Simulation summary

| formula | space group | system | method | remark | result | measured |
|---|---|---|---|---|---|---|
| BaZnO2 | #62 | - | DFT-HSE06 | - | volume 16.4 Å³/atom | BaZnO2 (P3121): volume = 16.84 Å³/atom (diffraction) |
| Y3Au2Zn | - | (110) film, about 13 Å thick, with Ag for the outermost Au | DFT (LDA) | - | density of states within about 0.2 eV of the Fermi level 0.874 states/eV per atom | - |
| Y3Ni2AuIn3 | #157 | La_Y defect, 1/9 substitution | SOGGA | - | substitution energy 0.20 eV | - |
| Sc7NiI12 | #148 | - | DFT-r2SCAN | - | largest spin moment on one atom 0.577 μB | - |
| Sc2AuGa3 (11-20) surface | #156 | d_slab = 10.8 Å | DFT-r2SCAN | - | surface energy 1.47 J/m2 | - |
| Hf4C2AsTe (11-20) surface | #187 | d_slab = 6.9 Å | DFT-r2SCAN | - | density of states within about 0.2 eV of the Fermi level 0.463 states/eV per atom | - |
| WTi2SiC4 (11-20) surface | #156 | d_slab = 8.1 Å | DFT-PBEsol | doubtful: the cell isn't fully relaxed | density of states within about 0.2 eV of the Fermi level 0.409 states/eV per atom | - |
| MgCdZnSe3 | #44 | H_i^0 defect, cell size N_atoms = 30 | SCAN+rVV10 | - | net spin moment of the cell 1 μB; largest spin moment on one atom 0.257 μB | - |
| AmOCl | #129 | V_O^0 defect, cell size N_atoms = 24 | DFT-PBEsol | doubtful | density of states within about 0.4 eV of the Fermi level 1.400 states/eV per atom; spin polarisation near the Fermi level 100 % | - |
| MgTa2O6 | #136 | Ge_O defect (site 1 of 2), 1/24 substitution | DFT-PBEsol | - | calculated widest gap near the Fermi level 1.983 eV; calculated gap between filled and empty levels 0.393 eV | MgTa2O6 (P42/mnm): optical gap = 4.28 eV (at an unstated temperature, from the absorption edge in transmission, on a single crystal) |
| Mg4PdAu2 (0001) surface | #166 | d_slab = 14.6 Å | DFT-PBEsol | - | work function 3.50 eV | - |
| Pb2CGe (11-20) surface | #160 | d_slab = 6.1 Å | WC | - | density of states within about 0.2 eV of the Fermi level 0.326 states/eV per atom | - |
| TlHClBr | Cm | (010) surface, 7.5 Å film | optB88-vdW | - | ionization energy 6.02 eV | - |
| CoPt4Ni4 | I4/mmm | (100) surface, 11.9 Å film | DFT-r2SCAN | - | density of states within about 0.2 eV of the Fermi level 0.898 states/eV per atom; spin polarisation near the Fermi level -58.62 %; largest spin moment on one atom 2.225 μB | - |
| TaTiAl2 | #123 | - | PET-OMAD-S (machine-learned potential) | - | volume 16.1 Å³/atom | - |
| Hf2NiSi2 (010) surface | #12 | d_slab = 7.7 Å | vdW-DF3-opt2 | - | density of states within about 0.2 eV of the Fermi level 0.731 states/eV per atom | - |